Within PW91, SiC (P6₃/mmc) is found to have a V/N of 8.7 A^3/atom. In experiments on SiC (24-layer polytype, R3m), the volume is 10.37 Å³/atom (diffraction).
ordered GaSe₀.₅S₀.₅ (R3m) was studied in PBE+D3(BJ), where its V/N equals 23.1 A^3/atom.